We ran AM05 on half-Heusler TiPtGe (#216) (biaxial ε∥ = -1.2%, (110) plane) and found that its calculated direct band gap is 1.773 eV.
We ran HSE06 hybrid DFT on ordered CaS0.8Se0.2 (#12) ([001], [010] shear strain component = +0.75%) and found that its calculated energy gap is 3.3 eV.
When BaGa2Te4 (#66) is calculated with GGA-PBEsol, the hole effective mass mh* harmonically averaged over directions is 0.281 m0.
When Ga2PAs (P4/mmm) is calculated with HSE06 hybrid DFT, the calculated energy gap is 0.0 eV. In the lab, Ga2PAs (alloy, F-43m) shows a band gap of 2.0 eV (300 K).
When GdCo2Ge2 (#139) ([001], [100] shear strain component = +4.5%) is calculated with MACE-MPA-0 (machine-learned potential), the energy relative to the unstrained structure is 8.195 meV per atom and the τ is 3.602 GPa.
We ran GGA-PBEsol on ordered NiSi0.25Ge0.75 (#6) (biaxial ε∥ = +1.5%, (010) plane) (remark: doubtful) and found that its energy relative to the unstrained structure is 3.157 meV per atom.
When Rb2LiCrI6 (P-3m1) is calculated with r2SCAN0, the maximum atom-resolved spin moment is 3.323 μB.
When W2Ru (#63) is calculated with BLYP, the density of states N(E) averaged over approximately EF ± 0.2 eV is 0.833 states/eV per atom.
When MgCo2AsP (#42) (Fmm2-ordered) is calculated with r2SCAN+rVV10 (remark: doubtful: it includes the strain energy of another functional's geometry), the energy relative to the ordered I4mm structure is -26.08 meV per atom.
When ZrPt2S4Se2 (#156) is calculated with DFT-LDA (remark: doubtful: the gap is so narrow that the bands may be inverted), the me* is 0.48 m0.
We ran HSE06 hybrid DFT on Zr3HfSe2Te6 (#10) (biaxial ε∥ = +2.4%, (010) plane) and found that its density of states N(E) averaged over approximately EF ± 0.4 eV is 0.117 states/eV per atom.
When AgPAsN (#5) (C2 chemical order, 36% hetero-pairs) is calculated with r2SCAN meta-GGA (remark: doubtful: the cells may differ in a second way, such as a distortion that only some of them made, so their differences needn't come from the stated change), the calculated energy gap is 0.0 eV.
We ran HSE06 hybrid DFT on CaPdSn2 (Cmcm) (on the lattice of BaPdSn2) and found that its calculated energy gap is 0.0 eV.
When L12 HfPt3 (Pm-3m) is calculated with r2SCAN meta-GGA, the density of states N(E) averaged over approximately EF ± 0.2 eV is 0.058 states/eV per atom, the Voigt–Reuss–Hill shear modulus is 121.9 GPa, the Hill Young's modulus EH is 315.6 GPa, the elastic stiffness c11 is 388.3 GPa, the elastic stiffness c12 is 189.1 GPa and the elastic stiffness c44 is 139.6 GPa.
When PbHOBr (#186) is calculated with GGA-PBEsol, the cell volume per atom is 20 Å^3/atom.
We ran GGA-PBEsol on Ga3AlPAs3 (#156) (biaxial ε∥ = +1%, (10-10) plane) and found that its hole effective mass mh* harmonically averaged over directions is 0.146 m0, its energy relative to the unstrained structure is 2.006 meV per atom and its average in-plane stress (σxx + σyy)/2 (tensile > 0) is 1.534 GPa.
We ran r2SCAN meta-GGA on CaCoS2O8 (#12) and found that its ΔEf is -1.9 eV per atom.
We ran GW (G0W0@HSE06) on MgLa2HfO6 (R-3) and found that its calculated direct band gap is 7.048 eV.
When In2MoWN6 (#146) is calculated with optB88-vdW, the me* is 0.90 m0.
We ran GGA-PBEsol on FeCu12In3 (#123) (+4.5% axial strain along [100] at fixed cross-section) and found that its average nearest-neighbor distance is 2.596 angstrom, its minimum first-shell coordination distance d_min of Fe is 2.470 angstrom and its maximum first-shell Fe–neighbour separation r_max is 2.741 angstrom.
When In2CoSn (P63/mmc) is calculated with GGA-PBEsol, the ΔEf is 0.1 eV per atom.
We ran GGA-PBEsol on Mn2CoPd9 (#139) (I4/mmm chemical order, 56% hetero-pairs) and found that its ΔEf is -0.1 eV per atom.
When ZrMo4Se10 (#164) is calculated with r2SCAN+rVV10, the density of states N(E) averaged over approximately EF ± 0.4 eV is 0.539 states/eV per atom.
We ran r2SCAN meta-GGA on Hf3NbC2Si2 (#156) and found that its density of states N(E) averaged over approximately EF ± 0.2 eV is 0.445 states/eV per atom.
We ran HSE06+D3 on HgI (I4/mmm) (-3% biaxial strain in the (001) plane, other dimensions held) and found that its calculated energy gap is 2.2 eV. Experiment gives HgI (I4/mmm) a band gap of 2.37 eV (at 300 K, by optical absorption, on a single crystal).
When Al6Te2Se3S (#156) (biaxial ε∥ = +1%, (0001) plane) is calculated with HSE06+D3, the calculated energy gap is 1.8 eV.
When Fe7Ga (#139) is calculated with GGA-PBEsol, the ΘD (elastic) is 463.2 K.
When Co2Cu5Ni5 (#12) (biaxial ε∥ = -0.75%, (001) plane) is calculated with r2SCAN meta-GGA, the net magnetization is 0.5 Bohr magnetons per atom.
When beta-SiC (under biaxial strain of +2% in the (111) plane, other dimensions fixed) is calculated with AM05 (remark: without LO-TO splitting), the highest optical phonon frequency at Γ is 771 cm⁻¹. In the lab, unstrained SiC (3C (zinc blende), F-43m) shows a highest zone-centre phonon of 797.5 cm⁻¹ (292 K, FTIR reflectance).
When Y6In2N (#225) is calculated with MACE-MPA-0 (machine-learned potential), the lowest optical phonon frequency at Γ (imaginary shown as negative) is 42.88 cm⁻¹.
When Sc3Au2Zn2In2 (#8) is calculated with GGA-PBEsol, the lowest optical phonon frequency at Γ (imaginary shown as negative) is 51.21 cm⁻¹.
When ScAl2BN4 (#10) (same cell size and shape as GaAl2BN4) is calculated with r2SCAN0, the calculated energy gap is 3.8 eV.